Calculations on a (110) slab of Ti₃AuAl₂ (P4/mmm) (film 8.0 angstroms in thickness) with r²SCAN+SOC yield a density of states within about 0.2 eV of the Fermi level of 1.156 states/eV per atom.
Calculations on a (112̄0) slab of MgVN₂ (R3̄m) (film 5.8 angstroms in thickness) with DFT (PBEsol) yield a density of states within about 0.2 eV of the Fermi level of 0.516 states/eV per atom and a largest spin moment on one atom of 0.000 μB.
With hybrid DFT (HSE06), we obtain for a (001) slab of Ta₂NbMo₈ (C2/m) (film 13.7 angstroms in thickness) a density of states within about 0.2 eV of the Fermi level of 0.515 states/eV per atom.
Calculations on UIrAl (P6̄2m) with DFT (r2SCAN) yield a density of states within about 0.2 eV of the Fermi level of 0.810 states/eV per atom, a spin polarisation near the Fermi level of 30.73 % and a largest spin moment on one atom of 1.986 μB. In experiments on it, the ordered moment is 0.93 μB (for U, neutron diffraction).
With hybrid DFT (HSE06), we obtain for Sr₃Zn₂Sn₂ (Immm) a density of states within about 0.2 eV of the Fermi level of 0.339 states/eV per atom.
Calculations on an ultrathin sheet of Sb₃Se₄ (C2/m) (N = 2 layers) with BEEF-vdW yield a density of states within about 0.2 eV of the Fermi level of 0.234 states/eV per atom.
With WC, we obtain for Ir (R-3m) a density of states within about 0.2 eV of the Fermi level of 1.054 states/eV per atom and a mean Fermi velocity of 5.435 10⁵ m/s.
With DFT (r2SCAN), we obtain for a (100) slab of Zr₂Sb (I4/mmm) (film 10.2 angstroms in thickness) a density of states within about 0.2 eV of the Fermi level of 0.953 states/eV per atom.
Calculations on a (100) slab of Ti₄TaN₄ (I4/m) (film 13.3 angstroms in thickness) with HISS yield a density of states within about 0.2 eV of the Fermi level of 0.289 states/eV per atom.
Calculations on a (112̄0) slab of MoRuGe (P6̄m2) (film 4.2 angstroms in thickness) with DFT (PBEsol) yield a density of states within about 0.2 eV of the Fermi level of 0.898 states/eV per atom.
With DFT (r2SCAN), we obtain for a (100) slab of NbCrTe₅ (P2₁/m) (film 8.8 angstroms in thickness) a density of states within about 0.2 eV of the Fermi level of 0.524 states/eV per atom, a spin polarisation near the Fermi level of 57.99 % and a largest spin moment on one atom of 2.912 μB.
Calculations on a (001) slab of SrCuSn₂ (Cmcm) (film 6.8 angstroms in thickness) with DFT (r2SCAN) (remark: doubtful) yield a density of states within about 0.2 eV of the Fermi level of 0.600 states/eV per atom.
With hybrid DFT (HSE06), we obtain for a (112̄0) slab of SrCa₂Zn₂Ga₂ (R3̄m) (film 11.2 angstroms in thickness) a density of states within about 0.2 eV of the Fermi level of 0.385 states/eV per atom.
Calculations on a (001) slab of InAu₃Sn (Pmmn) (film 9.8 angstroms in thickness) with DFT (PBEsol) yield a density of states within about 0.2 eV of the Fermi level of 0.404 states/eV per atom.
Calculations on a (110) slab of ordered Hf₀.₅Zr₂.₅In₂ (P4/mmm) (film 4.4 angstroms in thickness) with r²SCAN+SOC yield a density of states within about 0.2 eV of the Fermi level of 1.721 states/eV per atom.
With HSE12s, we obtain for a film with its surfaces parallel to the (010) planes of W₅Ag (film thickness ~14 Å, {100}-oriented with respect to the parent cubic axes, Ta in place of the outermost W) a density of states within about 0.2 eV of the Fermi level of 0.820 states/eV per atom.
With r²SCAN+D3(BJ), we obtain for a (100) slab of SrZnIn₂Sn (I4mm) (film 9.5 angstroms in thickness) a density of states within about 0.2 eV of the Fermi level of 0.451 states/eV per atom.
With hybrid DFT (HSE06), we obtain for a film with its surfaces parallel to the (110) planes of TaCuZn₂ (roughly 8 angstroms thick) a density of states within about 0.2 eV of the Fermi level of 0.275 states/eV per atom.
With HSE12s, we obtain for a (112̄0) slab of ZrV₃C₄ (R3̄m) (film 6.0 angstroms in thickness) a density of states within about 0.2 eV of the Fermi level of 0.348 states/eV per atom.
With hybrid DFT (HSE06), we obtain for MgHfAs₂ (R3̄m) a density of states within about 0.2 eV of the Fermi level of 0.116 states/eV per atom.
Calculations on Ga₂Sn₂Bi (P4/mbm) with MS1 yield a density of states within about 0.2 eV of the Fermi level of 0.462 states/eV per atom.
With DFT (r2SCAN), we obtain for a film with its surfaces parallel to the (112̄0) planes of CaAuAs (thickness t ≈ 11 Å (ordered-cell indices), Sb substitution at the outermost As sites) a density of states within about 0.2 eV of the Fermi level of 0.275 states/eV per atom.
With HSE12, we obtain for a (101̄0) slab of PtAgBi₂ (P3̄m1) (film 3.8 angstroms in thickness) a density of states within about 0.2 eV of the Fermi level of 0.184 states/eV per atom.
Calculations on a (100) slab of AgCu₉ (C2/m) (film 4.0 angstroms in thickness) with r²SCAN+D4 (remark: doubtful) yield a density of states within about 0.2 eV of the Fermi level of 0.373 states/eV per atom.
With BEEF-vdW, we obtain for a (110) slab of TaNb₆Ru₇ (C2/m) (film 8.5 angstroms in thickness) a density of states within about 0.2 eV of the Fermi level of 0.823 states/eV per atom.
Calculations on a (101̄0) slab of PdFeTe₂ (P3̄m1) (film 10.3 angstroms in thickness) with DFT (LDA) yield a density of states within about 0.2 eV of the Fermi level of 1.068 states/eV per atom, a spin polarisation near the Fermi level of -60.14 % and a largest spin moment on one atom of 2.013 μB.
Calculations on a (001) slab of rock-salt indium(II) selenide (Fm3̄m) (film 11.6 angstroms in thickness) with r²SCAN+SOC yield a density of states within about 0.2 eV of the Fermi level of 0.397 states/eV per atom.
Calculations on a (010) slab of V₅Mn₆Si (Cmmm) (film 6.0 angstroms in thickness) with DFT (r2SCAN) (remark: doubtful) yield a density of states within about 0.2 eV of the Fermi level of 0.743 states/eV per atom, a spin polarisation near the Fermi level of -26.86 % and a largest spin moment on one atom of 3.429 μB.
With HSE12s, we obtain for a (101̄0) slab of In₅Bi (R32) (film 6.6 angstroms in thickness) (remark: doubtful: the cells may differ in a second way, such as a distortion that only some of them made, so their differences needn't come from the stated change) a density of states within about 0.2 eV of the Fermi level of 0.368 states/eV per atom.
Calculations on a (0001) slab of Mg₃YCu₃ (P6₃/m) (film 8.7 angstroms in thickness) with DFT (r2SCAN) yield a density of states within about 0.2 eV of the Fermi level of 0.581 states/eV per atom.
Calculations on a (110) slab of Ti₂Ru₃Al (P4/mmm) (film 8.6 angstroms in thickness) with DFT (r2SCAN) yield a density of states within about 0.2 eV of the Fermi level of 0.633 states/eV per atom.
With DFT (PBEsol), we obtain for CaMgAuIn (Cmc2₁) a density of states within about 0.2 eV of the Fermi level of 0.431 states/eV per atom, a shear modulus (Hill average) of 23.54 GPa, a Young's modulus (Hill average) of 62.14 GPa, a Poisson's ratio (Hill average) of 0.320, a longitudinal speed of sound in a polycrystal of 3.613 km/s and a transverse speed of sound in a polycrystal of 1.859 km/s.